HSE06 predicts that a neutral O vacancy (site 2 of 4) in HfSi3O8 [P2] (24-atom cell) has a calculated largest gap near EF of 4.191 eV and a calculated HOMO-LUMO energy gap ΔEHL of 4.191 eV.
GFN1-xTB (tight binding) gives an antimony atom occupying a selenium lattice site in 3R-MoSSe [#160] (with 14.3% antimony) a calculated largest gap near EF of 1.131 eV and a calculated HOMO-LUMO energy gap ΔEHL of 0.000 eV. As measured, MoSSe (Janus 1H monolayer, P3m1) has an optical gap of 1.75 eV (monolayer, 77 K, photoluminescence).